Calculated properties

1. Ga (elemental gallium) in R-3m, #166, -1.5% equibiaxial strain in (0001): DFT (r2SCAN) length of lattice vector a 6.892 Å, c 18.50 Å, density 5.478 g/cm3, ⟨d_NN⟩ 2.505 Å, shortest bond length from Ga to its first coordination sphere 2.403 Å, longest Ga bond length in the first coordination shell 2.662 Å [experiment: unstrained Ga (Cmce): density = 5.904 g/cm³ (near STP)]
2. Cu2CdSiSe2Te2 in Fmm2, -2.25% biaxial strain in the (100) plane: hybrid DFT (HSE06) length of lattice vector a 8.537 Å, b-axis length 8.310 Å, c 11.16 Å, density 5.711 g/cm3, ⟨d_NN⟩ 2.437 Å, shortest bond length from Cu to its first coordination sphere 2.432 Å
3. CrV3C2N2 in P-6m2: DFT-PBEsol length of lattice vector a 2.741 Å, c 10.57 Å, density 6.200 g/cm3, ⟨d_NN⟩ 2.043 Å
4. PbTaNbV₂O₁₁ in R3m, #160, -1% equibiaxial strain in (0001): DFT (r2SCAN) length of lattice vector a 5.511 Å, c 27.49 Å, density 5.230 g/cm3, ⟨d_NN⟩ 1.806 Å, shortest bond length from Ta to its first coordination sphere 1.923 Å, longest Ta bond length in the first coordination shell 2.010 Å
5. In₃Al₂P₃As₂ in R3m, #160: hybrid DFT (HSE06) length of lattice vector a 4.106 Å, c 50.41 Å, density 4.339 g/cm3, ⟨d_NN⟩ 2.483 Å, shortest bond length from As to its first coordination sphere 2.462 Å, longest As bond length in the first coordination shell 2.625 Å
6. CaLaPt2Ni6B2 in P6/mmm, -2% biaxial strain in the (0001) plane: DFT (r2SCAN) length of lattice vector a 5.053 Å, c 7.127 Å, density 9.936 g/cm3, ⟨d_NN⟩ 2.255 Å, shortest bond length from La to its first coordination sphere 2.917 Å, longest La bond length in the first coordination shell 2.917 Å
7. La₂NSeF in C2/m, #12: DFT (r2SCAN) length of lattice vector a 13.54 Å, b-axis length 4.069 Å, c 9.851 Å, density 5.873 g/cm3, ⟨d_NN⟩ 2.536 Å, conventional unit cell angle β 125.7 degrees
8. WAu₃ in Pmmn, #59, under uniaxial strain of +0.75% in the [010] direction: DFT (r2SCAN) length of lattice vector a 4.650 Å, b-axis length 6.051 Å, c 4.812 Å, density 19.00 g/cm3, ⟨d_NN⟩ 2.766 Å, shortest bond length from W to its first coordination sphere 2.785 Å
9. C7H7N5O2S in P-1, at 1.5 GPa: r²SCAN+D3(BJ) length of lattice vector a 6.593 Å, b-axis length 6.991 Å, c 9.869 Å, density 1.791 g/cm3, ⟨d_NN⟩ 1.167 Å, shortest bond length from H to its first coordination sphere 1.010 Å [experiment: C7H7N5O2S (P-1): a = 7.04, b = 7.171, c = 10.367 Å (single crystal, 296 K, single-crystal X-ray diffraction, on the paper's own axes)]
10. NaFeAlH₆ in P312, #149, +0.75% equibiaxial strain in (0001): hybrid DFT (HSE06) length of lattice vector a 4.317 Å, c 5.053 Å, density 2.278 g/cm3, ⟨d_NN⟩ 1.688 Å, shortest bond length from Fe to its first coordination sphere 1.599 Å, longest Fe bond length in the first coordination shell 1.599 Å
11. In₈Al₂P₈BiSb in Pm, #6, +2% equibiaxial strain in (010): DFT (r2SCAN) length of lattice vector a 7.456 Å, b-axis length 4.181 Å, c 17.70 Å, density 4.713 g/cm3, ⟨d_NN⟩ 2.550 Å
12. C₂N₂Te₃ in Pnma, #62, pressurized to 0.5 GPa: r²SCAN+rVV10 length of lattice vector a 10.03 Å, b-axis length 14.46 Å, c 4.709 Å, density 4.229 g/cm3, ⟨d_NN⟩ 1.643 Å, shortest bond length from C to its first coordination sphere 1.164 Å
13. Fe₄IrNiSi₂ in P-4m2, #115: DFT-PBEsol length of lattice vector a 4.035 Å, c 5.571 Å, density 9.710 g/cm3, ⟨d_NN⟩ 2.431 Å
14. MnAl₅ in P-62m, #189: DFT-PBEsol length of lattice vector a 4.667 Å, c 4.487 Å, density 3.724 g/cm3, ⟨d_NN⟩ 2.621 Å
15. C₅₄H₅₈Si₂ in P-1, #2: rVV10 length of lattice vector a 8.875 Å, b-axis length 9.642 Å, c 13.36 Å, density 1.220 g/cm3, ⟨d_NN⟩ 1.159 Å [experiment: a = 8.984, b = 9.737, c = 13.51 Å (single crystal, 90 K, single-crystal X-ray diffraction, on the paper's own axes)]
16. TiNb₅NiPt in Pmm2, #25, -0.75% equibiaxial strain in (100): DFT (r2SCAN) length of lattice vector a 5.118 Å, b-axis length 5.076 Å, c 5.049 Å, density 9.701 g/cm3, ⟨d_NN⟩ 2.587 Å, shortest bond length from Pt to its first coordination sphere 2.802 Å
17. Hf2ZrSe5Te in P3m1: r²SCAN+rVV10 length of lattice vector a 3.795 Å, c 18.93 Å, density 6.827 g/cm3, ⟨d_NN⟩ 2.698 Å
18. Fe₅Al₆ in Immm, #71, +0.5% equibiaxial strain in (010): DFT-PBEsol length of lattice vector a 4.011 Å, b-axis length 5.870 Å, c 11.89 Å, density 5.233 g/cm3, ⟨d_NN⟩ 2.439 Å, shortest bond length from Al to its first coordination sphere 2.429 Å
19. V₉Ir in C2/m, #12: DFT-PBEsol length of lattice vector a 12.51 Å, b-axis length 4.208 Å, c 5.124 Å, density 8.340 g/cm3, ⟨d_NN⟩ 2.519 Å, conventional unit cell angle β 106.2 degrees
20. ordered FeSi₀.₂₅Ge₀.₇₅ in Cm, #8, ferromagnetic configuration: DFT-PBEsol length of lattice vector a 11.44 Å, b-axis length 3.848 Å, c 4.783 Å, density 7.618 g/cm3, ⟨d_NN⟩ 2.368 Å, conventional unit cell angle β 103.7 degrees
21. CdCu₇O₈ in P3m1, #156, -1.5% equibiaxial strain in (0001): DFT (r2SCAN) length of lattice vector a 3.116 Å, c 21.99 Å, density 6.152 g/cm3, ⟨d_NN⟩ 1.926 Å, shortest bond length from Cd to its first coordination sphere 2.163 Å, longest Cd bond length in the first coordination shell 2.178 Å
22. MgZnS2 in Pmc21: hybrid DFT (HSE06) length of lattice vector a 3.921 Å, b-axis length 6.808 Å, c 6.376 Å, density 3.001 g/cm3, ⟨d_NN⟩ 2.373 Å, shortest bond length from S to its first coordination sphere 2.347 Å
23. Pt₃S₂Se₂Te₂ in P3m1, #156, under uniaxial strain of +3% in the [11-20] direction: r²SCAN+rVV10 length of lattice vector a 3.795 Å, c 15.20 Å, density 9.146 g/cm3, ⟨d_NN⟩ 2.523 Å, shortest bond length from Te to its first coordination sphere 2.609 Å, longest Te bond length in the first coordination shell 2.641 Å
24. TiReS4 in P-3m1, at 2 GPa: rev-vdW-DF2 length of lattice vector a 3.255 Å, c 23.00 Å, density 5.701 g/cm3, ⟨d_NN⟩ 2.404 Å, shortest bond length from Ti to its first coordination sphere 2.399 Å, longest Ti bond length in the first coordination shell 2.428 Å